According to PET-OMat-S (machine-learned potential), Hg4SSe3 in P3m1 has a Hill shear modulus of 14.79 GPa, a modulus of elasticity (Hill average) of 39.78 GPa, a C$_{11}$ of 63.67 GPa, a C$_{12}$ of 35.73 GPa, a C$_{13}$ of 28.89 GPa and a C$_{33}$ of 70.48 GPa.

At the PBEsol level, CInV$_2$ in P6$_3$/mmc (uniaxial [1$\bar{1}$00] strain of +3%) shows a mean atomic volume of 13.2 Å^3/atom.

According to HSE06@PBE, Cd$_5$HgS$_6$ in P3m1 (applied [0001]–[11$\bar{2}$0] shear of +2.25%) has a calculated E$_g$ of 1.54 eV.

At the SevenNet-l3i5+D3(BJ) (machine-learned potential) level, AlGa4PAs4 in Cm shows a K$_0$ of 69 GPa.

According to PBE0, ordered Sc$_{0.5}$Al$_{0.5}$N in P3m1 has a calculated smallest valence-to-conduction band gap at the same k-point of 5.395 eV.

Experiment gives unstrained SZn (hexagonal (C6v)) an electron mass of 0.28 m_e (single crystal). According to PBEsol, 18R-SZn in R3m (uniaxial [0001] strain of +0.5%) has an electron effective mass m* of 0.17 m_0.

According to PET-OMAD-S (machine-learned potential), CrO$_6$W in P4mm (remark: without LO-TO splitting) has a highest optical phonon frequency at Γ of 1033 cm⁻¹.

Experimentally, unstrained BeNaSb (Ni2In type, P63/mmc) has a = 4.144, c = 9.32 Å (X-ray diffraction) and a density of 3.71 g/cm³ (directly measured density). According to PBEsol, BeNaSb in P6$_3$/mmc ((0001) in-plane biaxial strain of -2.4%) has a lattice constant a of 4.041 Å, a c-axis lattice parameter of 9.274 Å, a D$_{calc}$ of 3.893 g/cm3, an average nearest-neighbor distance ⟨d$_{NN}$⟩ of 2.652 Å, a shortest Na–neighbor distance in the first coordination shell of 3.289 Å and a longest Na bond length in the first coordination shell of 3.289 Å.

At the PBE level, ordered Ge$_{0.25}$Si$_{0.75}$ in P3m1 shows a directionally averaged hole effective mass (harmonic mean) of 0.193 m_0.

According to AM05, MgAu3 in Pm-3m has an E$_{form}$ of -0.39 eV per atom.

According to PBE, ordered GaP$_{0.25}$As$_{0.75}$ in Pmm2 has a K$_0$ of 67 GPa.

According to GLLB-SC, Br$_6$CaPd in R$\bar{3}$ has a calculated E$_g$ of 1.55 eV.

According to r2SCAN, marcasite FeS$_2$ (uniaxial [001] strain of +1.6%) has a calculated E$_g$ of 1.39 eV.

According to PBE, Hf$_2$NaO$_6$Sc in I$\bar{4}$2m has a calculated E$_g$ of 3.13 eV.

According to WC, B$_4$N$_5$Sc in R3m (remark: doubtful: it includes the strain energy of another functional's geometry) has an E$_{form}$ of -1.25 eV per atom.

Measurements on BaMg2Sb2 (P-3m1) find a volume of 31.92 Å³/atom (diffraction). According to RPBE, BaMg$_2$Sb$_2$ in P$\bar{3}$m1 has a mean atomic volume of 34.2 Å^3/atom.